First-principles data

hexagonal PtAg<sub>3</sub> (P6<sub>3</sub>/mmc, No. 194), started as P63/mmc by DFT-HSE06 => bulk modulus 103 GPa
tetragonal Ti<sub>2</sub>CoCu (I4/mmm, No. 139) by PET-OMat-S (machine-learned potential) => bulk modulus 129 GPa
hexagonal CaMg<sub>6</sub>Lu (P-6m2, No. 187) by BEEF-vdW => bulk modulus 35 GPa
MnCo4Al5 (P4/mmm) by PET-OMat-S (machine-learned potential) => bulk modulus 164 GPa
HfIr3 (Pm-3m), at 2 GPa by DFT-HSE06 => bulk modulus 318 GPa [observed: HfIr3 (Pm-3m) at ambient pressure: bulk modulus = 297.9 GPa (sound velocity)]
tetragonal ZrPt<sub>6</sub>Al (P4/mmm, No. 123) by DFT-HSE06 => bulk modulus 243 GPa
cubic Hf<sub>3</sub>Pt (Pm-3n, No. 223) by SevenNet-l3i5 (machine-learned potential) => bulk modulus 155 GPa
TiMoPd4 (C2/m) by DFT-PBEsol => bulk modulus 222 GPa
Co2Ni2Cu3 (Imm2) by DFT-PBEsol => bulk modulus 204 GPa
monoclinic Ir<sub>3</sub>Se<sub>2</sub>Te<sub>4</sub> (C2/m, No. 12) by PET-OMat-S (machine-learned potential) => bulk modulus 89 GPa
cubic FeCo<sub>2</sub>Ga (Fm-3m, No. 225) by SevenNet-0 (machine-learned potential) => bulk modulus 172 GPa
hexagonal TiPdSi (P-62m, No. 189) by DFT-HSE06 => bulk modulus 181 GPa
monoclinic AuRhS<sub>2</sub> (P2/c, No. 13) by optB88-vdW => bulk modulus 107 GPa
trigonal Sb<sub>2</sub>Au<sub>2</sub>Sn (P3m1, No. 156) by PET-MAD-S 1.6 (machine-learned potential) => bulk modulus 61 GPa
cubic ScNi<sub>4</sub>Li (F-43m, No. 216) by SevenNet-l3i5 (machine-learned potential) => bulk modulus 141 GPa
tetragonal Ta<sub>2</sub>W<sub>3</sub> (I4/mmm, No. 139) by DFT-PBEsol => bulk modulus 276 GPa
monoclinic PO<sub>2</sub> (P2<sub>1</sub>/c, No. 14) by rev-vdW-DF2 => bulk modulus 32 GPa
tetragonal ZnTiPt<sub>6</sub> (P4/mmm, No. 123) by PET-MAD-S 1.6 (machine-learned potential) => bulk modulus 192 GPa
rhombohedral Na<sub>2</sub>Cd<sub>2</sub>PSb (R3m, No. 160) by PET-OMat-S (machine-learned potential) => bulk modulus 36 GPa
tetragonal Mn<sub>2</sub>CrSi (I4/mmm, No. 139) by DFT-PBEsol (remark: doubtful) => bulk modulus 217 GPa
trigonal Cd<sub>3</sub>Zn<sub>5</sub>S<sub>6</sub>Te<sub>2</sub> (P3m1, No. 156) by PET-OMAD-S (machine-learned potential) => bulk modulus 60 GPa
HfFeRhIn (F-43m), on the lattice of HfFeRhAl by DFT-PBEsol => bulk modulus 284 GPa
EuCo4As3 (P4/mmm) by MACE-MPA-0 (machine-learned potential) => bulk modulus 98 GPa
trigonal SrH<sub>2</sub>S<sub>2</sub> (P-3m1, No. 164) by vdW-DF => bulk modulus 16 GPa